Crystal; Space group; Case; experiment; Functional; Remark; Theoretical VBM–CBM gap [eV]
AgLa₂NaTe₄; P2/m, #10; -; -; GW (G₀W₀@PBE); -; 1.8
Ba₂Bi₃; Immm, #71; -1% equibiaxial strain in (001); unstrained Ba2Bi3 (Immm): band gap 0 eV (a metal, no gap); HSE06; -; 0.0
Zr2SSe2Te; Pm; -; -; r²SCAN+rVV10; doubtful: the gap is so narrow that the bands may be crossed or inverted; 0.0
BaSi₃Zn; I4̄m2, #119; constrained to the BaZnAl₃ lattice; -; optB86b-vdW; -; 0.0
B₄InP₅; R3m, #160; -; -; LDA; -; 0.0
ordered Mg₀.₇₅Hg₀.₂₅O; Pmmm, #47; -; -; r²SCAN0; -; 2.4
SrHfO3; Imma; on the lattice of SrPtO3; unstrained SrHfO3 (cubic perovskite, Pm-3m): band gap 6.1 eV; AM05; -; 4.0
Al₄Ca₃Zn₂; P6̄2m, #189; -; -; HSE06; -; 0.0
Ag₂HgSiTe₄; I4̄2m, #121; -; -; HSE06; -; 0.6
Al₂AsGa₂N₃; P3m1, #156; -; -; LAK; -; 0.0
CoTa₂; I4/mcm, #140; under biaxial strain of +2% in the (110) plane, other dimensions fixed; unstrained CoTa2 (C16, I4/mcm): band gap 0 eV (a metal, no gap); vdW-DF-cx; -; 0.0
Ge₂PbTe₃; Cm, #8; under biaxial strain of +2% in the (001) plane, other dimensions fixed; -; LDA; -; 0.5